{"compound": "intermetallic Co5Ni", "space_group": "Cmmm", "system": "-0.8% strain applied along the [100] axis", "method": "PBEsol", "magnetic moment [μB per atom]": 1.45}
{"compound": "AgAlIBr3", "space_group": "P1", "method": "BLYP", "remark": "doubtful: it includes the strain energy of another functional's geometry", "formation energy [eV per atom]": -0.96}
{"compound": "Na5HF4", "space_group": "C2/m", "system": "ε_biax = +1% in the (010) plane, all other strains zero", "method": "HSE06", "mean distance to the nearest neighbour [Å]": 2.334, "shortest distance from Na to its first shell of neighbours [Å]": 2.325, "longest distance from Na to its first shell of neighbours [Å]": 2.375}
{"compound": "Ti3Ir2NiIn2Si", "space_group": "Amm2", "method": "r2SCAN", "formation energy [eV per atom]": -0.67}
{"compound": "Zr3IrCoNiAl3", "space_group": "P-6", "system": "+3.6% (0001) biaxial strain", "method": "SevenNet-0 (machine-learned potential)", "energy relative to the unstrained cell [meV/atom]": 5.200, "mean in-plane stress, positive in tension [GPa]": 1.662}
{"compound": "tribarium tungstate", "space_group": "Fm-3m", "method": "HSE06", "volume [Å³ per atom]": 17.3}
{"compound": "Ag2In4BiSbSe4", "space_group": "C222", "method": "PBEsol", "shear modulus (Hill average) [GPa]": 14.44, "Young's modulus (Hill average) [GPa]": 39.32, "Poisson's ratio (Hill average)": 0.362, "longitudinal speed of sound in a polycrystal [km/s]": 3.314, "transverse speed of sound in a polycrystal [km/s]": 1.543, "elastic Debye temperature [K]": 166.2}
{"compound": "MnFeCo4Ga2", "space_group": "R-3m", "system": "R-3m order with 50% unlike pairs", "method": "PBEsol+DMFT", "largest lasting moment of a d shell in the paramagnet [μB]": 3.401, "largest instantaneous moment of a d shell [μB]": 3.594}
{"compound": "CdSnO3", "space_group": "R-3c", "system": "+2% biaxial strain in the (0001) plane, other dimensions held", "method": "SevenNet-0+D3(BJ) (machine-learned potential)", "energy relative to the unstrained cell [meV/atom]": 13.24, "mean in-plane stress, positive in tension [GPa]": 8.071}
{"compound": "Ti3Ir", "space_group": "P4/mmm", "method": "r2SCAN", "volume [Å³ per atom]": 15.4, "measured": "Ti3Ir (Pm-3n): volume = 15.64 Å³/atom (diffraction)"}
{"compound": "intermetallic CaPt2Au4", "space_group": "I4/mmm", "system": "uniaxial ε_[110] = +2.4%, ε⊥ = 0", "method": "r2SCAN", "density of states within about 0.2 eV of the Fermi level [states/eV per atom]": 0.389, "energy relative to the unstrained cell [meV/atom]": 6.909, "uniaxial stress, positive in tension [GPa]": 4.698}
{"compound": "titanium molybdenum silicide (Ti3MoSi4)", "space_group": "Pmmm", "system": "-1.5% (001) biaxial strain", "method": "HSE06", "calculated band gap [eV]": 0.00}
{"compound": "zinc nickel oxide (ZnNiO2)", "space_group": "R3m", "system": "↑↓↑↓ spin order", "method": "r2SCAN", "magnetic moment [μB per atom]": 0.00}
{"compound": "barium iron tantalate", "space_group": "P4/mmm", "system": "P4/mmm chemical order, 67% hetero-pairs", "method": "PET-OMat-S (machine-learned potential)", "remark": "not the ground state", "volume [Å³ per atom]": 13.9}
{"compound": "intermetallic UNiGa5", "space_group": "P4/mmm", "method": "PET-OMat-S (machine-learned potential)", "remark": "not the ground state", "formation energy [eV per atom]": -0.33}
{"compound": "cesium hexafluorogermanate", "space_group": "Fm-3m", "method": "LDA", "volume [Å³ per atom]": 18.0, "measured": "volume = 20.18 Å³/atom (diffraction)"}
{"compound": "Mg4Sn3GeN8", "space_group": "P1", "method": "HSE06", "calculated band gap [eV]": 2.66}
{"compound": "lanthanum manganese silicide (LaMnSi)", "space_group": "P4/nmm", "method": "MACE-MPA-0 (machine-learned potential)", "volume [Å³ per atom]": 21.0}
{"compound": "silver manganese selenide (AgMnSe2)", "space_group": "R3m", "method": "OFR2", "remark": "doubtful: it includes the strain energy of another functional's geometry", "formation energy [eV per atom]": -0.37}
{"compound": "lanthanum cadmium oxide (La2CdO4)", "space_group": "Cmce", "method": "HSE06", "onset of strong absorption (10 per μm) [eV]": 5.321, "reflectance at 589 nm [%]": 13.23, "refractive index at 589 nm": 2.143, "extinction coefficient at 589 nm": 0.000, "refractive index at 193 nm": 3.057, "extinction coefficient at 193 nm": 0.845}
{"compound": "calcium aluminum selenide (Ca2Al2Se5)", "space_group": "P-3m1", "method": "HSE06+D3", "calculated band gap [eV]": 1.76}
{"compound": "B2 RuGa", "system": "+1.5% (001) biaxial strain", "method": "optB88-vdW", "density of states within about 0.2 eV of the Fermi level [states/eV per atom]": 0.968, "mean Fermi velocity [10⁵ m/s]": 4.565, "energy relative to the unstrained cell [meV/atom]": 5.028, "mean in-plane stress, positive in tension [GPa]": 3.908}
{"compound": "Mg2CdSe2Te", "space_group": "Cmc21", "method": "r2SCAN", "hole mass (harmonic mean over directions) [m_e]": 0.536}
{"compound": "Hg3Zn4Te7", "space_group": "R3m", "system": "R3m order with 29% unlike pairs", "method": "HSE06", "calculated smallest direct gap [eV]": 0.757}
{"compound": "zinc metatitanate", "space_group": "Pnma", "method": "PBEsol+U", "calculated band gap [eV]": 2.98, "measured": "ZnTiO3 (R-3): band gap = 3.1 eV"}
{"compound": "intermetallic VCu3", "space_group": "P63/mmc", "method": "PET-OMat-S (machine-learned potential)", "remark": "not the ground state", "elastic Debye temperature [K]": 356.2}
{"compound": "HfZrSn2S8", "space_group": "C2/m", "system": "+2.4% biaxial strain in the (001) plane", "method": "r2SCAN", "energy relative to the unstrained cell [meV/atom]": 8.141, "mean in-plane stress, positive in tension [GPa]": 2.256}
{"compound": "K5PdAgO2", "space_group": "P4/mmm", "system": "+1% uniaxial strain along [001]", "method": "HSE06", "volume [Å³ per atom]": 29.8}
{"compound": "MgAs2", "space_group": "Cmce", "method": "SevenNet-l3i5 (machine-learned potential)", "remark": "without LO-TO splitting", "highest zone-center phonon [cm⁻¹]": 262}
{"compound": "potassium molybdenum telluride (K3MoTe4)", "space_group": "I-43m", "method": "PBEsol", "formation energy [eV per atom]": -0.52}
{"compound": "intermetallic Sc3PtNi2", "space_group": "P4/mmm", "method": "MACE-MPA-0 (machine-learned potential)", "shear modulus (Hill average) [GPa]": 44.00, "Young's modulus (Hill average) [GPa]": 117.1, "elastic constant C11 [GPa]": 169.4, "elastic constant C12 [GPa]": 83.78, "elastic constant C13 [GPa]": 87.89, "elastic constant C33 [GPa]": 179.9}
{"compound": "intermetallic CrPt4", "space_group": "P-1", "system": "-1.2% (100) biaxial strain", "method": "LDA", "magnetic moment [μB per atom]": 0.00}